Calculated properties

Q: What does r²SCAN give for Ti5Os2O2 (space group I4/mmm)?
A: The formation energy is -1.62 eV/atom.

Task: estimate the r²SCAN+rVV10 result for KAgMgSnO4 (space group P2_1/c).
Answer: formation energy -1.87 eV/atom

Q: What does r²SCAN give for Sr4MgSiTe2Se (space group P6_3/mmc)?
A: The formation energy is -1.55 eV/atom.

Task: estimate the r²SCAN result for Ni2RuWRe2O11F (space group P-1).
Answer: formation energy -1.70 eV/atom

Task: estimate the r²SCAN result for WGa3 (space group Immm).
Answer: formation energy 0.15 eV/atom

Task: estimate the r²SCAN result for Ag5AlSn2 (space group Pmm2).
Answer: formation energy 0.08 eV/atom

Q: What does r²SCAN+D4 give for arsenic(II) sulfide (space group C2/c)?
A: The formation energy is -0.16 eV/atom.
In the lab, it shows a formation enthalpy of -33.6 kJ/mol for AsS (at 298 K, by fluorine bomb calorimetry).

Q: What does r²SCAN+rVV10 give for ordered Ga0.5Al0.5Te (space group R3m)?
A: The formation energy is -0.44 eV/atom.

Q: What does r²SCAN+rVV10 give for Ni3Bi2S2 (space group I213)?
A: The formation energy is -0.34 eV/atom.

Task: estimate the r²SCAN result for Ni3IrSe8 (space group R-3).
Answer: formation energy -0.32 eV/atom

Q: What does r²SCAN+U give for VAs2O5 (space group C2/c)?
A: The formation energy is -1.76 eV/atom.

Task: estimate the r²SCAN+rVV10 result for Li3Ba2AgTe4 (space group Pmc2_1).
Answer: formation energy -1.38 eV/atom

Task: estimate the r²SCAN+rVV10 result for LiCuCdGeSe2S2 (space group Pmn2_1).
Answer: formation energy -0.65 eV/atom

Task: estimate the r²SCAN+rVV10 result for InGeTe (space group R-3m).
Answer: formation energy -0.25 eV/atom

Q: What does r²SCAN give for Ag4Au9Ga2 (space group P31m)?
A: The formation energy is -0.04 eV/atom.

Q: What does r²SCAN+rVV10 give for Bi12NbO20 (space group I23)?
A: The formation energy is -1.49 eV/atom.

Task: estimate the r²SCAN result for columbite iridium dioxide.
Answer: formation energy -0.86 eV/atom
In the lab, IrO2 (P42/mnm) shows a formation enthalpy of -240.2 kJ/mol.

Q: What does r²SCAN give for Zr4C3N (space group Pm-3m)?
A: The formation energy is -1.28 eV/atom.

Q: What does r²SCAN give for WNiP2 (space group Pmn2_1)?
A: The formation energy is -0.41 eV/atom.

Q: What does r²SCAN give for Ti2TaN3 (space group C2/m)?
A: The formation energy is -1.66 eV/atom.

Task: estimate the r²SCAN result for SrIr4In2Ge4 (space group I-42m).
Answer: formation energy -0.55 eV/atom

Q: What does HSE give for Mg7Ni4V4O17 (space group P-1)?
A: The formation energy is -2.44 eV/atom.

Task: estimate the HSE result for BaBAsO5 (space group P3_121).
Answer: formation energy -2.30 eV/atom

Task: estimate the HSE result for Sb2SiO5 (space group Cmc2_1).
Answer: formation energy -1.82 eV/atom